Calculated properties

r²SCAN+rVV10 gives a CdHg2SeTe2(11-20) slab (#156) (9.2 Å thick film) a computed minimum direct band gap of 1.144 eV.
PBEsol predicts that La substituting for Ba in BaSrTiSnO6 (F-43m) (1 in 4) has a net μ_spin per cell of 1 μB and a largest on-site spin moment of 0.218 μB.
LDA predicts that LiMgPdSn-type RuFeCoSi (remark: without LO-TO splitting) has a highest Γ-point phonon frequency of 322 cm^-1.
PBEsol+SOC predicts that the (11-20) surface of PtAg (P-6m2) (7.0 Å film) has an electronic DOS in a window of about ±0.2 eV centered on the Fermi energy of 0.647 states/eV per atom.
PBE predicts that Ga3PSb2 (#156) has a computed gap between the highest occupied and lowest unoccupied levels of 0.000 eV.
r²SCAN+D4 gives a sheet of 4H-CdI2 (P63mc) (1 layer) an electron affinity (EA) of 3.7 eV.
rev-vdW-DF2 gives a 2D sheet of orthorhombic GeS (3 layers thick) an electron affinity (EA) of 3.8 eV. In experiments on GeS (Pnma), the electron affinity is 4.11 eV (photoemission ionisation energy minus band gap).
PBE+D3(BJ) predicts that a La2OS2(010) slab (#62) (4.1 Å thick film) has an electron affinity (EA) of 2.4 eV.
PBEsol gives Zn substituting for In in Nb3In (Pm-3n) (1 in 8) a ΔE_sub of 0.2 eV.
PBE gives a (010) thin film of InGaAlAs3 (~10 Å thick ({100} of the parent tetragonal lattice)) an E_vac − E_VBM of 5.0 eV.
PBEsol gives an AlCu(10-10) slab (#166) (4.8 Å thick film) a ⟨d_NN⟩ of 2.464 Å, a height difference between the highest and lowest nuclei in the film of 3.969 Å and a shortest nearest-neighbor distance of 2.453 Å.
PBEsol predicts that a TlSbSn2O6(010) slab (#38) (8.6 Å thick film) has a computed minimum direct band gap of 1.686 eV.